First-principles data

Crystal, Symmetry, System, Method, Remark, Result, experiment
ordered Nb3Al0.5Ga0.5, No. 200, superlattice with a 1 + 1 repeat, DFT (PBEsol), -, density of states within about 0.4 eV of the Fermi energy 1.252 states/eV per atom, -
NaNbO3, No. 161, -, PET-OMAD-S (machine-learned potential), -, atomic volume 12.0 Å^3/atom, "volume 11.93 Å³/atom (84 K, diffraction)"
MnBi2Te4, -, "2D sheet, bilayer, 0° twist, Te atop Bi", PBE+D3(BJ), -, electron affinity 4.07 eV, -
ordered PbHf0.5Zr0.5O3, No. 99, superlattice with a 1 + 1 repeat, DFT (PBEsol), -, atomic volume 14.2 Å^3/atom, -
A15 Nb3Ga, -, -, DFT (PBEsol), doubtful: it includes the strain energy of another functional's geometry, formation energy per atom -0.19 eV per atom, -
L10 CoPt, No. 123, superlattice with a 1 + 1 repeat, DFT (PBE), -, density of states within about 0.4 eV of the Fermi energy 1.181 states/eV per atom; spin polarization near the Fermi level -60.48 %; largest local spin magnetic moment μ_spin 1.939 μB, "CoPt (P4/mmm): ordered moment 1.7 μB (for Co, on a powder)"
Si3GeSn2, No. 8, -, LAK, doubtful: so small a gap may close between the k-points, calculated energy gap 0.03 eV, -
GaSe, -, "2D sheet, bilayer, 0° twist, Se atop Ga", r2SCAN+D3(BJ), -, ionization potential (IP) 5.74 eV, -